DFT results

formula; symmetry; case; theory; remark; result; lab value
monoclinic Nb2W2Se7Te; #8; biaxially strained by +3% in the (100) plane; PBE+D3(BJ); -; "distance from tellurium to the furthest atom in its first coordination sphere 2.806 angstrom; (100) out-of-plane strain -0.866 %"; -
PbCdSeTe; R3m; -1.6% uniaxial strain along [0001]; DFT (PBEsol); without LO-TO splitting; highest phonon wavenumber at q = 0 (without LO–TO splitting) 132 cm⁻¹; -
NbTaCSi; R3m; on the lattice of ZrTaCSi; DFT (PBE); -; "average DOS within approximately ±0.2 eV of the Fermi level 0.690 states/eV per atom; average Fermi velocity 4.829 10⁵ m/s"; -
monoclinic ZrTiSiGe; #6; -; DFT (PBEsol); -; "lattice constant a 5.192 angstrom; b 3.747 angstrom; c lattice constant 6.795 angstrom; volumetric mass density 6.026 g/cc; mean nearest-neighbor separation 2.576 angstrom; β (conventional cell) 90.88 degrees"; -
monoclinic YInBN3; #12; -; DFT (PBEsol); -; average of the 6 shortest interatomic distances from the B site 1.989 angstrom; -
TaNbC2; P-6m2; -; DFT (PBEsol); -; V/N 13 Å^3/atom; -
HfSeTe; -; 2D slab, +4.8% equibiaxial in-plane strain; DFT (r2SCAN); doubtful; electron affinity 4.7 eV; -
cubic strontium hafnate; -; -; HSE06@PBE; -; calculated bandgap energy 5.5 eV; band gap 6.1 eV (cubic perovskite)
ZnCdGaSc3O8; R3m; -; MACE-MPA-0 (machine-learned potential); without LO-TO splitting; highest phonon wavenumber at q = 0 (without LO–TO splitting) 635 cm⁻¹; -
monoclinic Al8C3Sn3; #12; -; PW91; doubtful: the k-mesh, or the interpolation on it, may be too coarse; average DOS within approximately ±0.4 eV of the Fermi level 0.252 states/eV per atom; -
trigonal MgCdCoO3; #156; -; DFT (PBEsol); -; formation energy from the elements -1.4 eV atom⁻¹; -
Sc2InAl3Mg3O12; Cm; +1% biaxial strain in the (001) plane; DFT (r2SCAN); -; V/N 11 Å^3/atom; -
alpha-cristobalite-like carbon dioxide; -; -; DFT (PBE); -; calculated bandgap energy 6.5 eV; -
monoclinic CuZr; #8; biaxially strained by +1% in the (010) plane; DFT (PBEsol); -; "average DOS within approximately ±0.2 eV of the Fermi level 1.016 states/eV per atom; strain energy Es 1.783 meV/atom; half-trace of the in-plane stress tensor (compression negative) 1.699 GPa"; -
hexagonal InS (indium monosulfide); #194; initial structure: P63/mmc; r²SCAN+rVV10; -; formation energy from the elements -0.8 eV atom⁻¹; InS (Pnnm): formation enthalpy -140.6 kJ/mol (298 K)
rhombohedral Ba3AsPO8; #160; +4.5% strain applied along the [0001] axis; DFT (r2SCAN); -; "lattice constant a 5.638 angstrom; c lattice constant 22.12 angstrom; volumetric mass density 5.284 g/cc; mean nearest-neighbor separation 1.886 angstrom; shortest O–neighbor distance in the first coordination shell 1.542 angstrom; distance from oxygen to the furthest atom in its first coordination sphere 1.705 angstrom"; -
rhombohedral ordered Sc0.5Ga0.5N; #166; lattice fixed to that of ScInN2; HSEsol+SOC; -; calculated bandgap energy 2.6 eV; -
Li8SnO6; P63cm; -; MACE-MPA-0 (machine-learned potential); -; bulk modulus K 73 GPa; -
Hf2ZrS5Se; -; 2D slab; hybrid DFT (HSE06); -; calculated bandgap energy 1.8 eV; -
monoclinic HfTiGe2Si2; #5; -0.8% strain applied along the [001] axis; DFT (r2SCAN); -; "lattice constant a 5.014 angstrom; b 8.616 angstrom; c lattice constant 5.033 angstrom; volumetric mass density 7.488 g/cc; mean nearest-neighbor separation 2.614 angstrom; shortest Ti–neighbor distance in the first coordination shell 2.636 angstrom"; -
ordered W0.5Mo0.5S2; -; 2D slab, uniaxially strained by +3.2% along a shortest lattice vector, transverse dimensions unchanged; DFT (PBEsol); -; "mean nearest-neighbor separation 2.391 angstrom; separation of the outermost nuclei along the surface normal 3.089 angstrom; shortest Mo–neighbor distance in the first coordination shell 2.395 angstrom; distance from molybdenum to the furthest atom in its first coordination sphere 2.412 angstrom"; -
CuAu-ordered AlGaAs2; P-4m2; -; DFT (PBE); -; "volumetric mass density 4.327 g/cc; mean nearest-neighbor separation 2.483 angstrom; lattice constant a 4.061 angstrom; c lattice constant 5.737 angstrom; average of the 4 shortest interatomic distances from the Al site 2.481 angstrom"; -
vacancy-ordered double perovskite rubidium hexachlorotellurate; #225; biaxially strained by -1.2% in the (001) plane; DFT-LDA; doubtful; directionally averaged hole effective mass (harmonic mean) 1.262 m_e; -
monoclinic MnPS3 (manganese phosphorus trisulfide); #12; +1.5% strain applied along the [010] axis; DFT-LDA; doubtful; directionally averaged hole effective mass (harmonic mean) 1.054 m_e; -
M'-yttrium tantalate; #13; Pc before optimization; SevenNet-l3i5+D3(BJ) (machine-learned potential); -; V/N 12 Å^3/atom; volume 12.22 Å³/atom (diffraction)
trigonal ordered Mg0.25Cd0.75O; #156; -0.5% strain applied along the [0001] axis; DFT (PBE); -; V/N 16 Å^3/atom; -
monoclinic LiVAs2O7; #4; -; DFT (r2SCAN); -; maximum local spin moment 1.840 Bohr magnetons; -
rhombohedral LaLuAl2O6; #155; biaxially strained by -1.2% in the (0001) plane; MACE-MPA-0 (machine-learned potential); -; V/N 10 Å^3/atom; -
monoclinic Cd3Bi2S2Cl8; #12; -; r²SCAN+D3(BJ); -; formation energy from the elements -1.1 eV atom⁻¹; -
trigonal GaNbCGe; #156; at 1.5 gigapascals; PET-OMat-S (machine-learned potential); -; V/N 16 Å^3/atom; -
orthorhombic CdHgSTe; #25; biaxially strained by +1% in the (001) plane, cell otherwise fixed; PET-MAD-S 1.6 (machine-learned potential); -; "strain energy Es 1.874 meV/atom; half-trace of the in-plane stress tensor (compression negative) 0.970 GPa"; -
orthorhombic CdZnSn4O10; #38; biaxially strained by +2% in the (010) plane; HSE06@PBE; -; calculated bandgap energy 2.3 eV; -